Computed values

In experiments on NaBiO3 (R-3), the band gap is 2.6 eV. RPBE gives ilmenite sodium bismuthate(V) (R-3) a computed VBM–CBM gap of 1.12 eV.
HSE predicts that gamma-BWO has a computed VBM–CBM gap of 3.52 eV.
Experiment gives Os2Si3 (Pbcn) a band gap of 2.3 eV (Ru2Si3 type, orthorhombic, 300 K, direct). HSEsol gives osmium sesquisilicide (Os2Si3) (Pbcn) a computed VBM–CBM gap of 1.46 eV.
BEEF-vdW gives Ba3P3O10Cl (Pca21) a computed VBM–CBM gap of 5.33 eV.
G0W0 from HSE06 gives B4Be4Na2O11 (P1) (r2SCAN-optimized structure) a computed VBM–CBM gap of 9.02 eV.
PBE0 predicts that α-P4S3 (Pnma) (remark: it relaxed far from the starting structure) has a computed VBM–CBM gap of 4.53 eV.
As measured, SrB6 (Pm-3m) has a band gap of 1.15 eV (cubic hexaboride, single crystal, ARPES). SCAN predicts that strontium hexaboride (SrB6) (Pm-3m) has a computed VBM–CBM gap of 0.00 eV.
G0W0 from HSE06 predicts that BBr3O7Pb7 (C2/c) (r2SCAN-optimized structure) has a computed VBM–CBM gap of 3.59 eV.
When OsS2 (Pa-3) is measured, the optical gap is 2.0 eV (300 K, direct). GLLB-SC predicts that pyrite-type OsS2 (Pa-3) (on the r2SCAN structure) has a computed VBM–CBM gap of 0.66 eV.
HSE06 with spin-orbit coupling gives monazite-type strontium selenate (r2SCAN-optimized structure) a computed VBM–CBM gap of 5.97 eV.
r2SCAN0 gives rock-salt lanthanum phosphide (Fm-3m) a computed VBM–CBM gap of 0.90 eV.
When CsYZnSe3 (Cmcm) is measured, the band gap is 2.29 eV (orthorhombic, single crystal, (001) face). QSGW gives cesium yttrium zinc selenide (CsYZnSe3) (Cmcm) (lattice parameters and atomic positions from r2SCAN+rVV10) a computed VBM–CBM gap of 4.34 eV.
r²SCAN predicts that tetragonal spinel lithium zinc niobate has a computed VBM–CBM gap of 3.43 eV.
Experimentally, AlN (P63mc) has a band gap of 6.28 eV (wurtzite, 300 K). G0W0 from r2SCAN predicts that wurtzite AlN (P63mc) (on the r2SCAN structure) has a computed VBM–CBM gap of 6.40 eV.
As measured, VMoO5 (P4/n) has an optical gap of 0.9 eV (direct allowed plot, lower of two edges, photoacoustic spectroscopy). G0W0 from r2SCAN predicts that vanadyl molybdate (VMoO5) (P4/n) (at the r2SCAN+U+rVV10 geometry) has a computed VBM–CBM gap of 2.32 eV.
In experiments on BiTaO4 (phase not stated), the band gap is 2.7 eV. DD-RSH-CAM with spin-orbit coupling gives BiTaO4 (Pnna) (on the r2SCAN structure) a computed VBM–CBM gap of 4.96 eV.
As measured, CuAlSe2 (I-42d) has a band gap of 2.67 eV (direct). optB86b-vdW gives chalcopyrite copper aluminium diselenide (I-42d) a computed VBM–CBM gap of 0.92 eV.
As measured, BaZnOS (Cmcm) has a band gap of 3.9 eV (powder, diffuse reflectance). r2SCAN's gap plus its shift to 300 K, by r2SCAN's harmonic phonons, and in part a learned potential's expansion of a structure that it relaxed and DFT didn't predicts that barium zinc oxysulfide (BaZnOS) (Cmcm) (r2SCAN-optimized structure) has a computed VBM–CBM gap of 2.49 eV.
Experimentally, CsCdInTe3 (C2/c) has a band gap of 1.78 eV (monoclinic). PBE0 gives cesium cadmium indium telluride (CsCdInTe3) (C2/c) (lattice parameters and atomic positions from r2SCAN+rVV10) a computed VBM–CBM gap of 2.75 eV.
DD-r2SCANH with spin-orbit coupling gives rubidium silver vanadium sulfide (Rb2AgVS4) (Fddd) (lattice parameters and atomic positions from r2SCAN+rVV10) a computed VBM–CBM gap of 3.13 eV.
revPBE+D3 predicts that barium hexaboride (BaB6) (Pm-3m) has a computed VBM–CBM gap of 0.00 eV.
In experiments on V4O7 (P-1), the band gap is 0.15 eV. BLYP gives Magnéli phase tetravanadium heptoxide a computed VBM–CBM gap of 0.00 eV.
GGA-PBEsol gives rock-salt barium telluride (Fm-3m) a computed VBM–CBM gap of 1.45 eV.
PBE0 predicts that perovskite KMgF3 (Pm-3m) has a computed VBM–CBM gap of 10.23 eV.